Calculations on CsBaSr2Mg7Al9N16 (space group P1) with DD-r2SCANH with spin-orbit coupling yield a calculated band-gap energy of 4.29 eV.

Calculations on the (112) face of monoclinic double perovskite Sr2CaMoO6 with DFT (r2SCAN) yield a surface energy γ of 1.04 J m⁻².

Calculations on orthorhombic PrPdGa2 (space group Cmcm) with DFT (r2SCAN) yield a ρ_calc of 8.14 g/cm³, a formation energy with respect to competing phases of 45 meV atom⁻¹ and an electronic DOS g(EF) of 0.55 per eV per atom.

Calculations on tetragonal TiTaW3Hg (space group P4/nmm) with DFT (r2SCAN) yield a ρ_calc of 15.89 g/cm³, a formation energy with respect to competing phases of 43 meV atom⁻¹, a cohesion energy of 6.23 eV/atom and an electronic DOS g(EF) of 0.48 per eV per atom.

Calculations on the (211) face of cubic Fe3Pd (space group Fm-3m) with DFT (r2SCAN) yield a surface energy γ of 2.16 J m⁻².

With DFT (r2SCAN), we obtain for the (311) face of cubic AcAl2 (space group Fd-3m) a surface energy γ of 0.97 J m⁻².

Calculations on the (151) face of orthorhombic V5B6 (space group Cmmm) with DFT (r2SCAN) yield a surface energy γ of 3.49 J m⁻².

With HSE06+D3, we obtain for cubic ZnTe (space group F-43m) a total magnetic moment per atom of 0.00 μ_B/atom.

With the study of a defect (r2SCAN, against HSE06's band edges), we obtain for a C atom occupying a N lattice site (CN) in orthorhombic Zn2GaTaN4 (space group Pbca) a defect formation energy at mid-gap under the most favorable growth conditions of 2.28 eV.

With DFT (r2SCAN), we obtain for Ti4Si3As5 (space group P-42m) a ρ_calc of 5.66 g/cm³, a formation energy with respect to competing phases of 55 meV atom⁻¹, a cohesion energy of 4.60 eV/atom and an electronic DOS g(EF) of 0.30 per eV per atom.

Calculations on triclinic NiTi7V7O24(PO4) (space group P1) with r2SCAN+U yield an atomic volume of 12.1 Å^3/atom.

With DFT (r2SCAN), we obtain for HgPt4Te3 (space group Cm) a modulus of elasticity in shear of 16 GPa and a Young's modulus of 43 GPa.

With DFT (r2SCAN), we obtain for the (201) face of orthorhombic ScInTiO5 (space group Pnma) a surface energy γ of 1.05 J m⁻².

With rev-vdW-DF2, we obtain for Ga2ZrTe4 (space group R3m) an E_f of -0.47 eV/atom.

With hybrid DFT (HSE06), we obtain for Mg2In2Se5 (space group Pm) a calculated direct gap Eg^dir of 1.45 eV.

Calculations on tetragonal InAs (space group P4_2/mnm) with DFT (r2SCAN) yield a total magnetic moment per atom of 0.00 μ_B/atom.

With the study of doping limits (r2SCAN+rVV10, against HSE06's band edges), we obtain for MgBeSe2 (space group Pna21) an E_pin(p-type) − E_VBM of -0.16 eV and an n-type dopability limit below the conduction-band minimum (CBM) of 0.95 eV.

Calculations on rhombohedral SrScZr2N4 (space group R-3m) with DFT (r2SCAN) yield an atomic volume of 13.1 Å^3/atom.

Calculations on interstitial Li (Li_i) in YAP (YAlO3) with the study of a defect (r2SCAN, against HSE06's band edges, with one trapped carrier's self-interaction removed) yield a defect formation energy at mid-gap under the most favorable growth conditions of 2.07 eV and a lithium interstitial defect formation energy relative to the pure element, with the Fermi level at midgap of 1.48 eV.

With DFT (r2SCAN), we obtain for tetragonal La4Pd3O8 (space group I4/mmm) a ρ_calc of 7.56 g/cm³, a formation energy with respect to competing phases of 141 meV atom⁻¹, a cohesion energy of 5.90 eV/atom and an electronic DOS g(EF) of 0.15 per eV per atom.

Calculations on LaTe3 (space group P21/m) with r2SCAN+D4 yield an atomic volume of 36.2 Å^3/atom.

With DFT (r2SCAN), we obtain for L12 Pd3Sn (space group Pm-3m) a bulk modulus of 167 GPa.

Calculations on the (010) face of monoclinic Zn3Mo2O9 (space group P2_1/m) with DFT (r2SCAN) yield a surface energy γ of 0.50 J m⁻².

Experiment gives ZnV2O6 (C2/m) a band gap of 2.09 eV (powder, diffuse reflectance). With hybrid DFT (HSE06), we obtain for brannerite-type ZnV2O6 (space group C2/m) a calculated band-gap energy of 3.82 eV.

Calculations on orthorhombic Rb2SnBr4 (space group Cmmm) with hybrid DFT (HSE06) yield a calculated direct gap Eg^dir of 3.71 eV.

With r2SCAN+rVV10, we obtain for the (111) face of cubic Na3AsSe3 (space group P2_13) (remark: may be polar) a surface energy γ of 0.45 J m⁻².

Calculations on the (10-1) face of monoclinic GeSiB5 (space group C2) with DFT-PBEsol yield a surface energy γ of 2.25 J m⁻².

With TASK, we obtain for rhombohedral Ba3W2O9 (space group R-3c) a calculated offset of the lowest direct gap above the band gap from the TASK meta-GGA of 0.05 eV.

Calculations on the (100) face of triclinic Ni24Pt7AuGe30SiB (space group P1) (spin-restricted) with DFT (r2SCAN) yield a surface energy γ of 1.63 J m⁻².

Calculations on tetragonal TaMo2Sb (space group P4/nmm) with DFT (r2SCAN) yield a ρ_calc of 10.77 g/cm³, a formation energy with respect to competing phases of 74 meV atom⁻¹, a cohesion energy of 5.48 eV/atom and an electronic DOS g(EF) of 0.73 per eV per atom.

Calculations on orthorhombic NaHoTi2O6 (space group Pmn2_1) with DFT (r2SCAN) yield an Eb (hydrogenic donor) of 5.1 meV, a donor Bohr radius of 19.8 angstrom and a total (electronic + ionic) dielectric constant ε0 for screening of a point charge of 74.8.

With DFT (r2SCAN), we obtain for hexagonal WB4 (space group P6_3/mmc) a calculated band-gap energy of 0.00 eV.